| formula | space group | system | theory | remark | result | observed |
|---|---|---|---|---|---|---|
| Mo1 Pd5 | No. 189 | - | DFT-HSE06 | - | formation energy per atom -0.08 eV/atom | - |
| B1 Cl3 | No. 176 | - | HSE06+D3 | - | calculated bandgap energy 6.20 eV | - |
| Ir1 O4 Tl4 | No. 12 | - | DFT-PBEsol | - | spin polarization near the Fermi level -31.02 %; G_VRH 11.16 GPa; Hill-averaged Young's modulus 28.76 GPa; maximum atom-resolved spin moment 0.961 μ_B; ν (Hill average) 0.288; polycrystalline longitudinal elastic wave velocity vl 1.929 km s⁻¹ | - |
| Ag1 Cu1 In2 Te4 | No. 121 | (001) plane strained biaxially by +2%, remaining dimensions unchanged | DFT-PBEsol | - | E_strained − E_unstrained 7.637 meV/atom; average in-plane stress (tensile positive) 1.869 GPa | - |
| Mg1 N4 Sc2 Sn1 | No. 121 | - | GW (G0W0@r²SCAN) | - | calculated bandgap energy 3.20 eV | - |
| Bi1 Li1 O6 Ti2 | No. 25 | - | DFT-HSE06 | - | formation energy per atom -2.54 eV/atom | - |
| Al1 Ga1 S3 | No. 9 | uniaxial [001] strain of +1.5%, laterally clamped | DFT-PBEsol | - | static dielectric constant κ 9.8 | - |
| As1 Cd1 Sc1 Se1 | No. 160 | same cell size and shape as CdYAsSe | DFT-PBEsol | without LO-TO splitting | highest Γ-point phonon frequency 229 cm⁻¹ | - |
| Al2 Au1 Ni1 Ti2 | No. 187 | - | PET-OMat-S (machine-learned potential) | - | G_VRH 50.89 GPa; Hill-averaged Young's modulus 134.9 GPa; C11 240.9 GPa; C12 103.6 GPa; C13 87.97 GPa; C33 154.9 GPa | - |
| Co1 Mn1 O3 | No. 146 | - | PBEsol+SOC | - | net magnetization 0.40 Bohr magnetons per atom | Co1 Mn1 O3 (ilmenite, R-3): saturation moment per atom 0.144 μB (extrapolated to 0 K and infinite field) |
| Ba2 Mg1 O6 Sb1 | No. 225 | - | r²SCAN+D3(BJ) | - | calculated bandgap energy 0.00 eV | - |
| Ba1 Pt1 | No. 194 | - | DFT-HSE06 | - | average volume per atom 30.5 Å^3/atom | volume 30.01 Å³/atom (293 K, diffraction) |